DFT results

Ba2Ca2SiGeO8 in Pm by HSE06 → computed band gap 5.78 eV
tetragonal Cd4 S1 Se2 Te1 in P-4m2 by PBEsol+D3 → computed band gap 0.40 eV
monoclinic Al2 Ga3 N4 P1 in Cm, +2% biaxial strain parallel to (010) by HSE06 → computed band gap 0.80 eV
trigonal S7 Se1 Sn3 Zr1 in P3m1 by optB88-vdW → computed band gap 0.66 eV
cubic perovskite BaMoO3, +0.5% strain applied along the [001] axis by LAK → computed band gap 0.00 eV
trigonal Ba1 Lu2 Se3 in P-3m1 by PBEsol+SOC → computed band gap 0.00 eV
trigonal O6 Pd2 Zr1 in P-31m, +1% strain along [1-100], no Poisson relaxation by LDA → computed band gap 1.10 eV
tetragonal Ge3 Pb1 in I-42d by HSE06 → computed band gap 0.00 eV
GaAl3N4 in P-4m2, +1% biaxial strain in the (100) plane by PBEsol → computed band gap 3.04 eV; vs measured: Al0.75Ga0.25N (alloy, wurtzite, P63mc): band gap = 5.25 eV (film, 300 K, deep-UV photoluminescence)
trigonal As2Se3 (arsenic triselenide) in P-3m1, pressurized to 2 GPa by HSE12s → computed band gap 0.78 eV; vs measured: As2Se3 (amorphous) at ambient pressure: optical gap = 1.8 eV (approximate)
trigonal Al2 Au2 Mg1 Sr1 in P-3m1 by HSE06 → computed band gap 0.00 eV
Zr2VAlN2 in Imm2, on the lattice of Ti2VAlN2 by PBEsol+DMFT → computed band gap 0.00 eV